First-principles data

BaFe12O19 (space group P63/mmc) by r²SCAN+U (remark: without LO-TO splitting) → highest phonon wavenumber at q = 0 (without LO–TO splitting) 717 cm⁻¹ [lab value: BaFe12O19 (M-type hexaferrite (magnetoplumbite), P63/mmc): highest zone-centre phonon = 720 cm⁻¹ (film, Raman scattering)]
EuBiW2O9 (space group Pnma) by PBEsol → E_f -2.24 eV/atom
EuZn2P2 (space group P-3m1) by BLYP → volume per atom 21.3 A^3/atom
lanthanum copper oxytelluride (space group P4/nmm), on the r2SCAN structure by r²SCANh → theoretical direct gap Eg^dir 2.15 eV [lab value: band gap = 2.4 eV (powder, optical measurement)]
rutile-type cobalt difluoride by HSE06+D3 (remark: D3 may have made this false; near a switch in D3) → B0 114 GPa [lab value: bulk modulus = 102 GPa]
Tl2TeI6 (space group P2_1/c) by B3LYP (remark: it relaxed far from the starting structure) → a-axis lattice constant 8.313 Å, length of lattice vector b 9.305 Å, c-axis lattice parameter 14.195 Å, beta 124.29 degrees [lab value: a = 7.765, b = 8.174, c = 13.756 Å (X-ray powder diffraction, on the paper's own axes)]
CoP3 (space group Im-3) by r²SCAN0 → elastic constant C33 363 GPa, elastic constant C44 136 GPa, elastic constant C66 136 GPa
rock-salt RbI (space group Fm-3m) by r²SCAN+D3 → E_f -1.74 eV/atom [lab value: formation enthalpy = -1.701 eV/atom (rock-salt, 298 K)]
Pb3Bi2S6 (space group Cmcm) by PBE0 (remark: it relaxed far from the starting structure) → volume per atom 26.2 A^3/atom [lab value: volume = 25.89 Å³/atom (diffraction)]
perovskite lanthanum indate by r²SCANh → theoretical direct gap Eg^dir 4.33 eV
orthorhombic iodine (space group Cmce) by r²SCAN0 → volume per atom 44.8 A^3/atom [lab value: volume = 41.15 Å³/atom (100 K, diffraction)]
NASICON-type RbTi2(PO4)3 by vdW-DF2 → E_f -2.69 eV/atom
gamma-lithium metaaluminate by vdW-DF3-opt2 → E_f -2.91 eV/atom [lab value: formation enthalpy = -1190 kJ/mol (298 K, Kubaschewski's thermochemical tables)]
Rb3Ti3O(PO4)3(P2O7) (space group Pca2_1) by LAK → theoretical direct gap Eg^dir 3.12 eV [lab value: band gap = 3.54 eV (orthorhombic, UV-Vis diffuse reflectance)]
clausthalite (lead(II) selenide) by r²SCAN+rVV10 → isotropic shear modulus 30.5 GPa, isotropic Young's modulus 77.2 GPa, effective isotropic Poisson ratio 0.264, elastic constant C11 138 GPa, elastic constant C12 12.4 GPa, elastic constant C13 12.4 GPa [lab value: shear modulus = 26.2 GPa (isotropic average of measured elastic constants), Young's modulus = 64.3 GPa (polycrystal, resonant ultrasound spectroscopy), Poisson's ratio = 0.29 (300 K, ultrasonic pulse-echo), C11 = 124 GPa (cubic), C12 = 19.3 GPa (300 K)]
lanthanum oxysulfate (space group C2/c) by HSE06+D3 → volume per atom 13.4 A^3/atom
tetragonal scheelite bismuth orthovanadate by r2SCAN → volume per atom 12.7 A^3/atom [lab value: BiVO4 (Pbcn): volume = 13.46 Å³/atom (diffraction)]
Ba2ZrS4 (space group I4/mmm), on the r2SCAN+rVV10 structure by r²SCANh → theoretical direct gap Eg^dir 1.58 eV
magnesium chromite (space group Cmcm) by vdW-DF-cx → μ_spin(Cr) 2.23 Bohr magnetons [lab value: MgCr2O4 (I41/amd): ordered moment = 1.63 μB (for Cr, neutron powder diffraction)]
potassium tetraborate (space group P-1) by PET-OMat (a learned potential that was trained on PBE), at its own relaxed structure and not DFT's → volume per atom 12.5 A^3/atom [lab value: volume = 11.92 Å³/atom (diffraction)]
chalcocyanite (copper sulphate) by vdW-DF-cx → μ_spin(Cu) 0.56 Bohr magnetons [lab value: ordered moment = 1 μB (for Cu, roughly, by neutron diffraction)]
cubic spinel zinc gallate by r2SCAN → E_f -1.99 eV/atom
MgCu2 Laves phase by vdW-DF-cx → E_f -0.13 eV/atom [lab value: formation enthalpy = -33.55 kJ/mol (calorimetry)]
HfGeO4 (space group I41/a) by r²SCANh → theoretical direct gap Eg^dir 6.18 eV
CeWO4Cl (space group Pc) by MS2 → E_f -2.64 eV/atom
C15 ZrCr2 (space group Fd-3m) by r²SCAN0 → μ_spin(Cr) 3.69 Bohr magnetons
niobium mononitride (space group Fm-3m) by r²SCAN+D4 → a-axis lattice constant 4.400 Å [lab value: a = 4.392 Å (NaCl type)]
gupeiite (triiron silicide) by PBE0 (remark: in the listed cell's axes, as a mean over any domains of the calculated R-3m structure) → elastic constant C11 180 GPa, elastic constant C12 98.4 GPa, elastic constant C13 98.4 GPa, elastic constant C33 180 GPa, elastic constant C44 137 GPa, elastic constant C66 137 GPa [lab value: C11 = 232 GPa (single crystal, 293 K, ultrasonic), C12 = 156 GPa (single crystal, 293 K, ultrasonic), C44 = 135 GPa (single crystal, 293 K, ultrasonic)]
potassium metasilicate (space group P2_1/c) by PBE+D3 → E_f -2.41 eV/atom [lab value: K2SiO3 (phase not stated): formation enthalpy = -365.9 kcal/mol, or -2.644 eV/atom (298 K)]
rock-salt RbF (space group Fm-3m) by B3LYP → highest zone-centre mode frequency (LO/TO splitting included) 259 cm⁻¹, νLO(Γ) 259 cm⁻¹ [lab value: zone-centre LO phonon = 286 cm⁻¹ (infrared reflectivity oscillator fit)]
L12 Cu3Au (space group Pm-3m) by LDA → a-axis lattice constant 3.671 Å [lab value: a = 3.75 Å (L1_2)]
Fe2P-type Pd2Ge by r2SCAN → volume per atom 15.2 A^3/atom